{"compound": "trigonal GaB2P2Sb", "space_group": "P3m1, trigonal", "method": "vdW-DF3-opt1", "formation energy [eV/atom]": 0.0}
{"compound": "SrZrTi2O7", "space_group": "C2", "system": "on the lattice of CaZrTi2O7", "method": "B1WC", "computed band gap [eV]": 5.3}
{"compound": "FeCo5Li2", "space_group": "I4/mmm", "system": "-2.4% uniaxial strain along [100]", "method": "PBEsol+DMFT", "largest lasting moment of a d shell in the paramagnet [μB]": 1.929, "largest instantaneous moment of a d shell [μB]": 2.405}
{"compound": "half-Heusler BiPdGd", "method": "DFT-PBEsol", "volume [Å³/atom]": 25}
{"compound": "tetragonal Al5NiMn4", "space_group": "P4/mmm, tetragonal", "system": "(100)-plane biaxial strain: +2%, cell clamped out of plane", "lab value": "unstrained Ni0.2Mn0.8Al (alloy, Pm-3m): saturation moment per atom = 0.62 μB (4 K, vibrating sample magnetometry)", "method": "DFT-PBEsol", "magnetic moment [μB/atom]": 0.9}
{"compound": "rhombohedral Nb2Sr3O8", "space_group": "R-3m, rhombohedral", "method": "DFT-PBEsol", "hole mass (harmonic mean over directions) [m_e]": 2.161}
{"compound": "tetragonal Be4NaAs3", "space_group": "P4/mmm, tetragonal", "method": "PET-OMAD-S (machine-learned potential)", "lowest optical phonon at the zone centre (negative if imaginary) [cm⁻¹]": 65.09}
{"compound": "rhombohedral Zn2SbTi3O8", "space_group": "R-3m, rhombohedral", "system": "+2% biaxial strain parallel to (10-10)", "method": "DFT-HSE06", "computed band gap [eV]": 0.0}
{"compound": "Mg4La2PtAg", "space_group": "Amm2", "method": "DFT-HSE06", "remark": "without LO-TO splitting", "highest zone-center phonon [cm-1]": 247}
{"compound": "cubic Bi2Ge2O7", "space_group": "Fd-3m, cubic", "method": "DFT-r2SCAN", "hole mass (harmonic mean over directions) [m_e]": 2.688}
{"compound": "tetragonal Al4Ti3Ru", "space_group": "P4/mmm, tetragonal", "method": "DFT-PBEsol", "density of states within about 0.2 eV of the Fermi level [states/eV per atom]": 0.906, "shear modulus (Hill average) [GPa]": 56.33, "Young's modulus (Hill average) [GPa]": 148.9, "elastic constant C11 [GPa]": 190.3, "elastic constant C12 [GPa]": 102.3, "elastic constant C13 [GPa]": 128.1}
{"compound": "tetragonal Au4Ti", "space_group": "I4/m, tetragonal", "system": "uniaxial strain ε = -3% along [110]", "method": "HSE12", "computed band gap [eV]": 0.0}
{"compound": "triclinic In4Ag4Se5S3", "space_group": "P1, triclinic", "system": "+2% biaxial strain parallel to (001)", "method": "PET-OMat-S (machine-learned potential)", "energy relative to the unstrained cell [meV/atom]": 4.487, "mean in-plane stress, positive in tension [GPa]": 1.319}
{"compound": "rhombohedral Cu4CaAs2", "space_group": "R-3m, rhombohedral", "method": "PET-OMat-S (machine-learned potential)", "volume [Å³/atom]": 16}
{"compound": "tetragonal Au3Mn5", "space_group": "P4/mmm, tetragonal", "method": "DFT-PBEsol", "remark": "not the ground state; without LO-TO splitting", "highest zone-center phonon [cm-1]": 270}
{"compound": "Ca2V3O8", "space_group": "C2/m", "system": "-1.5% biaxial strain in the (001) plane", "method": "HISS", "largest spin moment on one atom [μB]": 0.852}
{"compound": "cubic In2Ir", "space_group": "Fm-3m, cubic", "method": "vdW-DF2", "volume [Å³/atom]": 24}
{"compound": "Na2SnF6", "space_group": "P-31m", "method": "DFT-PBEsol", "electron effective mass [m_e]": 0.67}
{"compound": "B5PAs2Sb2", "space_group": "Imm2", "method": "DFT-r2SCAN", "volume [Å³/atom]": 15}
{"compound": "orthorhombic SnHgAu2S2Te2", "space_group": "Fmm2, orthorhombic", "method": "DFT-r2SCAN", "volume [Å³/atom]": 29}
{"compound": "rhombohedral CuAu2Ge4", "space_group": "R-3m, rhombohedral", "method": "PET-OMat-S (machine-learned potential)", "elastic constant C44 [GPa]": 12.59, "Poisson's ratio (Hill average)": 0.413, "longitudinal speed of sound in a polycrystal [km/s]": 3.471, "transverse speed of sound in a polycrystal [km/s]": 1.333, "elastic Debye temperature [K]": 167.9}
{"compound": "rhombohedral Mn3V3Sb2", "space_group": "R32, rhombohedral", "method": "PBEsol+DMFT", "largest lasting moment of a d shell in the paramagnet [μB]": 0.709, "largest instantaneous moment of a d shell [μB]": 2.150, "mass enhancement of the quasiparticles": 1.653}
{"compound": "TlHF2", "space_group": "R-3m", "method": "DFT-HSE06", "computed smallest direct gap [eV]": 5.707, "hole mass (harmonic mean over directions) [m_e]": 3.187, "shear modulus (Hill average) [GPa]": 3.51, "Young's modulus (Hill average) [GPa]": 9.97, "Poisson's ratio (Hill average)": 0.420, "longitudinal speed of sound in a polycrystal [km/s]": 2.258}
{"compound": "rhombohedral ScKTe2", "space_group": "R-3m, rhombohedral", "method": "DFT-PBEsol", "density [g/cm³]": 4.518, "mean distance to the nearest neighbour [Å]": 3.052, "lattice constant a [Å]": 4.228, "lattice constant c [Å]": 24.17, "mean distance from the K site to its 6 nearest neighbours [Å]": 3.437}